Calculated properties

crystal & space group & system & observed & method & result \\
\hline
SnIrCo$_{2}$ & P-3 & - & - & DFT-r2SCAN & theoretical band gap 0.00 eV \\
Mg$_{3}$Sr$_{2}$O$_{5}$ & C2/m & - & - & DFT-r2SCAN & density 4.39 g/cm³; energy above competing phases 88 meV/atom; cohesive energy 5.18 eV/atom \\
C$_{3}$S$_{2}$ & Cmce & - & - & r²SCAN+rVV10 & magnetic moment 0.00 μB per atom \\
Nb$_{3}$YO$_{6}$ & C2/m & - & - & DFT-r2SCAN & volume 12.9 Å³ per atom \\
CdFe$_{3}$Ba$_{2}$As$_{4}$ & P4/nmm & - & - & PBEsol with the coupling to phonons & Sommerfeld coefficient γ 10.00 mJ/(mol K²) \\
Ag$_{5}$S$_{3}$ & C2 & - & - & r²SCAN+rVV10 & volume 19.8 Å³ per atom \\
In$_{2}$Tl$_{4}$Se$_{5}$(20-21) surface & P31m & - & - & r²SCAN+rVV10 & surface energy 0.41 J/m² \\
BaI$_{2}$ & Fm-3m & - & - & diffusion Monte Carlo on cohesion (with LDA's fixed nodes, against r²SCAN) & correction by diffusion Monte Carlo to the cohesive energy 0.09 eV per atom \\
TiGaN$_{2}$ & P3m1 & - & - & DFT-r2SCAN & density 5.80 g/cm³; energy above competing phases 51 meV/atom \\
Na$_{2}$TeO$_{4}$ & Pbcn & - & volume = 13.22 Å³/atom (diffraction) & r²SCAN+rVV10 & volume 12.8 Å³ per atom \\
Ru$_{6}$BaO$_{12}$ & P4/n & - & - & DFT-r2SCAN & bulk modulus 151 GPa \\
orthorhombic FeLiO$_{2}$ & Pmmn & - & FeLiO2 (alloy, Fm-3m): formation enthalpy = -750.7 kJ/mol (solution calorimetry) & r²SCAN+U & formation energy -1.93 eV per atom \\
FeGaO3 & Cm & - & - & r²SCAN+U & gain of a spin spiral over the lowest collinear order 4.3 meV per magnetic atom; twist of the spin spiral 481 ° per nm; period of the spin spiral 7 Å; angle from collinear of the spiral's nearest spins that turn 33 ° \\
Co$_{4}$MgBaP$_{4}$ & P4/mmm & - & - & r²SCAN+rVV10 & formation energy -0.72 eV per atom \\
Mn8CuAl3B8 & P2/m & (011) surface & - & DFT-r2SCAN & surface energy 1.86 J/m² \\
Ga$_{2}$Au$_{2}$SiO$_{4}$ & P-3m1 & - & - & DFT-r2SCAN & magnetic moment 0.00 μB per atom \\
Bi$_{4}$In$_{3}$AgMg & P-43m & - & - & r²SCAN+rVV10 & formation energy -0.01 eV per atom \\
SnZr$_{2}$MgO$_{6}$ & Pc & - & - & r²SCAN+rVV10 & volume 13.1 Å³ per atom \\
Y$_{2}$Sr$_{3}$P$_{4}$ & Cmcm & - & - & DFT-r2SCAN & theoretical band gap 0.81 eV \\
Fe$_{15}$Mo$_{2}$Tb$_{2}$ & R-3m & - & - & DFT-r2SCAN & shear modulus 72 GPa; Young's modulus 184 GPa \\
NiGa3O3 & P321 & - & - & DFT-r2SCAN & magnetic moment 0.00 μB per atom \\
Cr(OH)Cl2 & Fddd & - & - & r²SCAN+U & formation energy -1.46 eV per atom \\
Lu2Si2O7 & C2/m & - & - & DFT-r2SCAN & magnetic moment 0.00 μB per atom \\
tetragonal BaC$_{2}$ & - & - & - & diffusion Monte Carlo on cohesion (with LDA's fixed nodes) & cohesive energy by diffusion Monte Carlo 5.81 eV per atom \\